Simulation summary

## ordered In$_{0.5}$Ga$_{0.5}$O (I4/mcm, no. 140)
an independent-particle absorption spectrum (r2SCAN, shifted to HSE06's gap) results
computed offset of the absorption edge above E$_g$: 0.38 eV
birefringence Δn at 589 nm: 0.717
n(589 nm): 2.60

## KPrS$_2$ (R-3m, no. 166)
an independent-particle absorption spectrum (r2SCAN+rVV10, shifted to HSE06's gap) results
remark: 4f levels left out
computed offset of the absorption edge above E$_g$: 0.49 eV
birefringence Δn at 589 nm: 0.148
n(589 nm): 2.28

## Si3O6I (C2/m), gap: G0W0, wavelength: 589, thickness: 500
an independent-particle absorption spectrum (r2SCAN, shifted to G0W0's gap) results
computed offset of the absorption edge above E$_g$: 0.10 eV
n(589 nm): 1.48
birefringence Δn at 589 nm: 0.096

## HfO$_2$ (Pnma, no. 62), gap: HSE06, wavelength: 589, thickness: 500
an independent-particle absorption spectrum (r2SCAN, shifted to HSE06's gap) results
computed offset of the absorption edge above E$_g$: 0.26 eV
n(589 nm): 1.95
birefringence Δn at 589 nm: 0.171
experimental value: HfO2 (phase not stated): refractive index 1.95 (infrared)

## Hg$_2$WO$_4$ (P2$_1$/c, no. 14)
an independent-particle absorption spectrum (r2SCAN, shifted to HSE06's gap) results
computed offset of the absorption edge above E$_g$: 0.19 eV
birefringence Δn at 589 nm: 0.608
n(589 nm): 2.40

## In$_2$GaGeS$_3$ (P-3m1, no. 164)
an independent-particle absorption spectrum (r2SCAN, shifted to HSE06's gap) results
computed offset of the absorption edge above E$_g$: 0.57 eV
birefringence Δn at 589 nm: 0.066
n(589 nm): 2.96

## CaDy$_{14}$ZrSe$_6$S$_{18}$ (C2, no. 5), gap: G0W0, wavelength: 589, thickness: 500
an independent-particle absorption spectrum (r2SCAN, shifted to G0W0's gap) results
remark: 4f levels left out
computed offset of the absorption edge above E$_g$: 0.96 eV
n(589 nm): 2.49
birefringence Δn at 589 nm: 0.125

## WS$_2$ (P-62c, no. 190)
an independent-particle absorption spectrum (r2SCAN, shifted to HSE06's gap) results
computed offset of the absorption edge above E$_g$: 0.91 eV
birefringence Δn at 589 nm: 0.984
n(589 nm): 3.68
experimental value: WS2 (P63/mmc): size of the birefringence 1.31 (roughly, optically negative, for light of 1,550 nm, by spectroscopic ellipsometry, on exfoliated multilayer flakes), refractive index 3.75 (at 1550 nm, in the basal plane, spectroscopic ellipsometry)

## K2Te3 (Pnma)
an independent-particle absorption spectrum (r2SCAN+rVV10, shifted to HSE06's gap) results
computed offset of the absorption edge above E$_g$: 0.54 eV
birefringence Δn at 589 nm: 3.724
n(589 nm): 4.20

## InS (P63/mmc)
an independent-particle absorption spectrum (r2SCAN+rVV10, shifted to HSE06's gap) results
computed offset of the absorption edge above E$_g$: 0.08 eV
birefringence Δn at 589 nm: 0.238
n(589 nm): 2.77

## InAlTe$_2$IBr (P3m1, no. 156)
an independent-particle absorption spectrum (r2SCAN+rVV10, shifted to HSE06's gap) results
computed offset of the absorption edge above E$_g$: 0.43 eV
birefringence Δn at 589 nm: 0.103
n(589 nm): 2.59

## Tl4ZnNb2O8 (C2/m)
an independent-particle absorption spectrum (r2SCAN, shifted to HSE06's gap) results
computed offset of the absorption edge above E$_g$: 0.33 eV
birefringence Δn at 589 nm: 0.027
n(589 nm): 2.21

## YZr$_3$Ni$_5$Sb$_5$ (P1, no. 1)
an independent-particle absorption spectrum (r2SCAN, shifted to HSE06's gap) results
computed offset of the absorption edge above E$_g$: 0.63 eV
birefringence Δn at 589 nm: 0.191
n(589 nm): 4.91

## GaGeSe (R-3m, no. 166)
an independent-particle absorption spectrum (r2SCAN+D4, shifted to HSE06's gap) results
computed offset of the absorption edge above E$_g$: 0.12 eV
birefringence Δn at 589 nm: 0.022
n(589 nm): 3.31

## Mg$_2$Zn$_3$O$_8$H$_8$Br$_6$ (P-1, no. 2)
an independent-particle absorption spectrum (r2SCAN+rVV10, shifted to HSE06's gap) results
computed offset of the absorption edge above E$_g$: 0.08 eV
birefringence Δn at 589 nm: 2.446
n(589 nm): 2.76

## ordered Ga$_{0.5}$Al$_{0.5}$N (Pmc2$_1$, no. 26), gap: HSE06, wavelength: 589, thickness: 500
an independent-particle absorption spectrum (r2SCAN, shifted to HSE06's gap) results
computed offset of the absorption edge above E$_g$: 0.02 eV
n(589 nm): 2.15
birefringence Δn at 589 nm: 0.034